1. Cu1 Eu1 F1 S1 (P4/nmm, no. 129): DFT (r2SCAN) net magnetic moment 1.75 μB/atom
2. LiVI3 (P63/mmc): B3LYP (remark: not the ground state) volume 40.1 Å³/atom
3. Ba1 Pb3 S6 Sr2 (C2/m, no. 12): DFT (r2SCAN) mean distance from the Sr site to its 6 nearest neighbours 3.018 Å
4. TaNb5As2P4 (P1): DFT (PBEsol) transverse speed of sound in a polycrystal 3.759 km/s, elastic Debye temperature 493.1 K
5. Al4NAsSb2 (R3m): hybrid DFT (HSE06) calculated band gap 0.00 eV
6. Ag2 Pb2 S3 (C2/m, no. 12): DFT (PBEsol) formation energy -0.29 eV/atom
7. Ge1 Si2 Sn1 (P3m1, no. 156), under biaxial strain of -3% in the (101̄0) plane: GFN1-xTB (tight binding) energy relative to the unstrained cell 19.08 meV/atom, mean in-plane stress, positive in tension -4.073 GPa
8. Co1 Ga2 Ru1 (P4/mmm, no. 123), using the RuPtGa₂ cell parameters: DFT (LDA) density of states within about 0.2 eV of the Fermi level 0.710 states/eV per atom, mean Fermi velocity 3.364 10⁵ m/s, spin polarisation near the Fermi level -29.50 %, largest spin moment on one atom 0.304 μB
9. Ca2 F1 P1 (Pmmn, no. 59), +3% (001) biaxial strain, out-of-plane dimension fixed: MACE-MPA-0 (machine-learned potential) (remark: without LO-TO splitting) highest zone-center phonon frequency 279 cm-1
10. 4H-Au: EAM (force field) volume 17.9 Å³/atom; vs experiment: Au (Fm-3m): volume 16.96 Å³/atom (diffraction)
11. Ag2 Se1 Te2 (C2/m, no. 12), shear strain of +3.6% between the [100] and [010] directions: HISS (remark: without LO-TO splitting) highest zone-center phonon frequency 216 cm-1
12. S1 Te3 Tl2 Y2 (Cm, no. 8): DFT (PBEsol) mean distance from Te to its 6 nearest neighbours 3.200 Å, mean distance from S to its 6 nearest neighbours 3.063 Å
13. Ba1 Pb1 Se2 (R3̄m, no. 166): DFT (PBEsol) elastic Debye temperature 199.7 K
14. TiW5Si4 (P4/mmm): r2SCAN+D3(BJ)-ATM density of states within about 0.2 eV of the Fermi level 0.725 states/eV per atom
15. Ag3 Au2 Sn1 (C2, no. 5): DFT (r2SCAN) density 12.67 g/cm³, mean distance to the nearest neighbour 2.912 Å, lattice constant a 8.775 Å, lattice constant b 5.178 Å, lattice constant c 5.684 Å, β of the conventional cell 122.0 °
16. Sr2AuBiO6 (C2/m): DFT (r2SCAN) hole mass (harmonic mean over directions) 2.899 m_e